Computed values

TaSi₇C₈ [P3m1] was studied in PET-OMAD-S (machine-learned potential), where its modulus of rigidity (Hill average) equals 124.9 GPa, its aggregate Young's modulus Y (VRH) equals 312.8 GPa, its elastic modulus C11 equals 434.0 GPa, its elastic modulus C12 equals 104.9 GPa, its elastic modulus C13 equals 81.72 GPa and its elastic modulus C33 equals 487.5 GPa.
Within MACE-MPA-0 (machine-learned potential), Sc2GaAl3N6 [Cm] is found to have a modulus of rigidity (Hill average) of 126.3 GPa, an aggregate Young's modulus Y (VRH) of 316.2 GPa, a Poisson's ratio (Hill) of 0.252, an aggregate compressional wave velocity VP of 9.116 km s⁻¹, a transverse elastic wave velocity in the polycrystal of 5.252 km s⁻¹ and a Debye characteristic temperature from elastic data of 811.1 K.
ordered In₀.₇₅Ga₀.₂₅S [Cm] was studied in PET-OMAD-S+D3(BJ) (machine-learned potential), where its modulus of rigidity (Hill average) equals 20.11 GPa and its aggregate Young's modulus Y (VRH) equals 51.34 GPa.
SnPb₃C₂Ge₂ [P3m1] was studied in PET-OMat-S (machine-learned potential), where its modulus of rigidity (Hill average) equals 25.02 GPa, its aggregate Young's modulus Y (VRH) equals 64.11 GPa, its elastic modulus C11 equals 75.25 GPa, its elastic modulus C12 equals 30.94 GPa, its elastic modulus C13 equals 32.31 GPa and its elastic modulus C33 equals 102.0 GPa.
Within MACE-MPA-0 (machine-learned potential), CdMg4S4Te [R3m] is found to have a modulus of rigidity (Hill average) of 14.92 GPa, an aggregate Young's modulus Y (VRH) of 40.49 GPa, an elastic modulus C11 of 68.05 GPa, an elastic modulus C12 of 38.24 GPa, an elastic modulus C13 of 32.99 GPa and an elastic modulus C33 of 79.68 GPa.
trigonal tellurium [P3₁21] was studied in DFT-PBE, where its modulus of rigidity (Hill average) equals 15.04 GPa, its aggregate Young's modulus Y (VRH) equals 36.44 GPa, its elastic modulus C11 equals 29.27 GPa, its elastic modulus C12 equals 6.78 GPa and its elastic modulus C13 equals 20.17 GPa. Measurements on Te (P3121) find a shear modulus of 16.7 GPa (polycrystal, 298 K), a Young's modulus of 41 GPa, a C11 of 32.7 GPa (single crystal, 295 K, sound velocity), a C12 of 9 GPa (single crystal, 293 K, ultrasonic) and a C13 of 24.5 GPa (single crystal).
Within PET-OMat-S (machine-learned potential), L12 PdAu₃ is found to have a modulus of rigidity (Hill average) of 22.96 GPa, an aggregate Young's modulus Y (VRH) of 65.39 GPa, an elastic modulus C11 of 159.9 GPa, an elastic modulus C12 of 135.0 GPa, an elastic modulus C44 of 34.53 GPa and a Poisson's ratio (Hill) of 0.424.
Within SevenNet-0 (machine-learned potential), HfSi₂C₃ [P3m1] is found to have a modulus of rigidity (Hill average) of 57.26 GPa, an aggregate Young's modulus Y (VRH) of 156.5 GPa, an elastic modulus C11 of 320.1 GPa, an elastic modulus C12 of 140.4 GPa, an elastic modulus C13 of 118.5 GPa and an elastic modulus C33 of 369.4 GPa.
Mn₃PtN [P4̄m2] was studied in PET-OMat-S (machine-learned potential) (remark: doubtful), where its modulus of rigidity (Hill average) equals 70.16 GPa, its aggregate Young's modulus Y (VRH) equals 183.9 GPa, its Poisson's ratio (Hill) equals 0.311, its aggregate compressional wave velocity VP equals 5.094 km s⁻¹, its transverse elastic wave velocity in the polycrystal equals 2.670 km s⁻¹ and its Debye characteristic temperature from elastic data equals 381.9 K.
Within PET-OMat-S (machine-learned potential), PtGaAl [R-3m] is found to have a modulus of rigidity (Hill average) of 24.72 GPa, an aggregate Young's modulus Y (VRH) of 69.01 GPa, an elastic modulus C11 of 150.0 GPa, an elastic modulus C12 of 93.21 GPa, an elastic modulus C13 of 89.52 GPa and an elastic modulus C33 of 148.5 GPa.
Within PW91, wurtzite InAs [P63mc] (remark: doubtful) is found to have a modulus of rigidity (Hill average) of 23.20 GPa, an aggregate Young's modulus Y (VRH) of 60.10 GPa, an elastic modulus C11 of 81.85 GPa, an elastic modulus C12 of 38.60 GPa, an elastic modulus C13 of 25.40 GPa and an elastic modulus C33 of 97.82 GPa. When InAs (F-43m) is measured, the shear modulus is 28 GPa and the Young's modulus is 76 GPa (polycrystal).
Within MACE-MPA-0 (machine-learned potential), PdCo2B [Pnma] is found to have a modulus of rigidity (Hill average) of 66.99 GPa, an aggregate Young's modulus Y (VRH) of 181.8 GPa, a Poisson's ratio (Hill) of 0.357, an aggregate compressional wave velocity VP of 5.708 km s⁻¹, a transverse elastic wave velocity in the polycrystal of 2.694 km s⁻¹ and a Debye characteristic temperature from elastic data of 411.2 K.
Mg₂Cd₂O₃S [P4/mmm] was studied in MACE-MPA-0 (machine-learned potential), where its modulus of rigidity (Hill average) equals 49.79 GPa, its aggregate Young's modulus Y (VRH) equals 129.6 GPa, its elastic modulus C11 equals 193.2 GPa, its elastic modulus C12 equals 65.41 GPa, its elastic modulus C13 equals 75.05 GPa and its elastic modulus C33 equals 160.4 GPa.
Co2WMoO8 [P2] was studied in PET-OMat-S (machine-learned potential), where its modulus of rigidity (Hill average) equals 58.22 GPa, its aggregate Young's modulus Y (VRH) equals 153.7 GPa, its Poisson's ratio (Hill) equals 0.320, its aggregate compressional wave velocity VP equals 5.846 km s⁻¹, its transverse elastic wave velocity in the polycrystal equals 3.007 km s⁻¹ and its Debye characteristic temperature from elastic data equals 446.8 K.
Within DFT (r2SCAN), manganese(II) selenide [P6₃/mmc] is found to have a modulus of rigidity (Hill average) of 31.54 GPa, an aggregate Young's modulus Y (VRH) of 81.72 GPa, a max. atomic spin moment ms of 4.320 μ_B, a Poisson's ratio (Hill) of 0.295 and an aggregate compressional wave velocity VP of 4.390 km s⁻¹.
Within PET-OMat-S (machine-learned potential), Ta₃Se₄ [C2/m] is found to have a modulus of rigidity (Hill average) of 52.29 GPa and an aggregate Young's modulus Y (VRH) of 133.6 GPa.
ordered PdGe₀.₅Si₀.₅ [P2₁/m] was studied in MACE-MPA-0 (machine-learned potential), where its modulus of rigidity (Hill average) equals 49.86 GPa and its aggregate Young's modulus Y (VRH) equals 132.1 GPa.
Within MACE-MPA-0 (machine-learned potential), wurtzite zinc sulphide [P6₃mc] is found to have a modulus of rigidity (Hill average) of 30.84 GPa, an aggregate Young's modulus Y (VRH) of 80.44 GPa, an elastic modulus C11 of 113.4 GPa, an elastic modulus C12 of 54.41 GPa, an elastic modulus C13 of 37.48 GPa and an elastic modulus C33 of 129.9 GPa. Experimentally, it has a shear modulus of 33.3 GPa (single crystal), a Young's modulus of 87.3 GPa (single crystal), a C11 of 122 GPa (single crystal, ultrasonic), a C12 of 59 GPa (single crystal, ultrasonic), a C13 of 50.9 GPa and a C33 of 140 GPa (single crystal, ultrasonic).
zirconium germanate [I4̄m2] was studied in DFT (LDA), where its modulus of rigidity (Hill average) equals 56.09 GPa, its aggregate Young's modulus Y (VRH) equals 153.4 GPa, its elastic modulus C11 equals 332.5 GPa, its elastic modulus C12 equals 106.0 GPa and its elastic modulus C13 equals 145.3 GPa.
aluminum arsenide [Pa3̄] was studied in GFN1-xTB (tight binding), where its modulus of rigidity (Hill average) equals 35.53 GPa, its aggregate Young's modulus Y (VRH) equals 90.57 GPa, its elastic modulus C11 equals 115.4 GPa, its elastic modulus C12 equals 42.71 GPa, its elastic modulus C44 equals 35.00 GPa and its Poisson's ratio (Hill) equals 0.275. When AlAs (F-43m) is measured, the shear modulus is 44 GPa, the Young's modulus is 116 GPa and the Poisson's ratio is 0.27.
Within PET-OMat-S (machine-learned potential), CoRu₂Ni [P3m1] is found to have a modulus of rigidity (Hill average) of 116.2 GPa, an aggregate Young's modulus Y (VRH) of 298.3 GPa, an elastic modulus C11 of 407.5 GPa, an elastic modulus C12 of 154.4 GPa, an elastic modulus C13 of 132.7 GPa and an elastic modulus C33 of 411.1 GPa.
InAl₂As₃ [P3m1] was studied in RPBE, where its modulus of rigidity (Hill average) equals 33.65 GPa, its aggregate Young's modulus Y (VRH) equals 84.22 GPa, its elastic modulus C11 equals 106.6 GPa, its elastic modulus C12 equals 33.93 GPa and its elastic modulus C13 equals 27.84 GPa.
In₅ScN₆ [Cm] was studied in GFN1-xTB (tight binding), where its modulus of rigidity (Hill average) equals 30.35 GPa and its aggregate Young's modulus Y (VRH) equals 80.26 GPa.
Ga2AlAsSb2 [P3m1] was studied in DFT-PBEsol, where its modulus of rigidity (Hill average) equals 33.65 GPa, its aggregate Young's modulus Y (VRH) equals 84.47 GPa, its elastic modulus C11 equals 108.5 GPa, its elastic modulus C12 equals 35.33 GPa and its elastic modulus C13 equals 28.62 GPa.